Simulation summary

Task: estimate the rev-vdW-DF2 result for orthorhombic molybdenum trioxide.
Answer: calculated largest energy gap near the Fermi level 2.002 eV and calculated HOMO-LUMO energy gap ΔEHL 2.002 eV
Experimentally, it has a band gap of 3.2 eV (orthorhombic alpha-MoO3).

Q: What does PET-OMat-S (machine-learned potential) give for the (010) orthorhombic MoRu₃Ni₂ surface (Amm2, no. 38) (5.3 Å thick)?
A: The surface energy γ is 2.66 J/m².

Q: What does DFT-LDA give for the (100) tetragonal NiBi₄ surface (P4/nbm, no. 125) (9.7 Å thick)?
A: The work function Φ is 3.76 eV.

Task: estimate the TM result for a neutral native fluorine interstitial in rhombohedral HgMnF₆ (R-3, no. 148) (32-atom cell, chemical potentials of the pure elements) (remark: doubtful: it includes the strain energy of another functional's geometry).
Answer: formation energy E_f 0.46 eV

Task: estimate the DFT-LDA result for the (100) surface of LiSbS (P21/m) (8.8 Å film).
Answer: calculated direct band gap 0.726 eV

Task: estimate the N12 result for the (001) cubic NiSbTe surface (P2₁3, no. 198) (12.5 Å thick).
Answer: density of states within about 0.2 eV of the Fermi energy 0.522 states/eV per atom

Q: What does HSE06 hybrid DFT give for a neutral native sulfur interstitial in monoclinic Cs₂Cd₂SPo₂ (C2/m, no. 12) (28-atom cell, chemical potentials of the pure elements) (remark: doubtful: it includes the strain energy of another functional's geometry)?
A: The formation energy E_f is 0.63 eV.

Task: estimate the r2SCAN meta-GGA result for copper at the nickel position in tetragonal W₂RuNi (P4/mmm, no. 123) (1 of 8 replaced).
Answer: lattice parameter along the a axis 3.812 angstrom, cell parameter along the c axis 3.833 angstrom, doped-site bond distance d_avg, averaged over the 12 nearest neighbours 2.713 angstrom and relative change in mean atomic volume 0.257 %

Task: estimate the DFT-LDA result for a neutral gallium-site vacancy (site 1 of 3) in monoclinic InGa₅P₆ (P2, no. 3) (24-atom cell, chemical potentials of the pure elements) (remark: doubtful: it includes the strain energy of another functional's geometry).
Answer: formation energy E_f 4.28 eV

Q: What does B3LYP give for silver at the lithium position in α-lithium oxide (1 of 32 replaced)?
A: The calculated largest energy gap near the Fermi level is 5.865 eV and the calculated HOMO-LUMO energy gap ΔEHL is 5.865 eV.
In experiments on undoped Li2O (Fm-3m), the optical gap is 6.6 eV (optical absorption).

Q: What does r2SCAN meta-GGA give for titanium at the tantalum position in triclinic TaNb₅As₂P₄ (P1, no. 1) (1 of 4 replaced)?
A: The lattice parameter along the a axis is 3.377 angstrom, the cell parameter along the b axis is 3.374 angstrom, the cell parameter along the c axis is 17.49 angstrom, the doped-site bond distance d_avg, averaged over the 6 nearest neighbours is 2.539 angstrom and the relative change in mean atomic volume is -0.028 %.

Task: estimate the r2SCAN meta-GGA result for the (10-11) β-ditantalum nitride surface (10.0 Å thick).
Answer: work function Φ 3.62 eV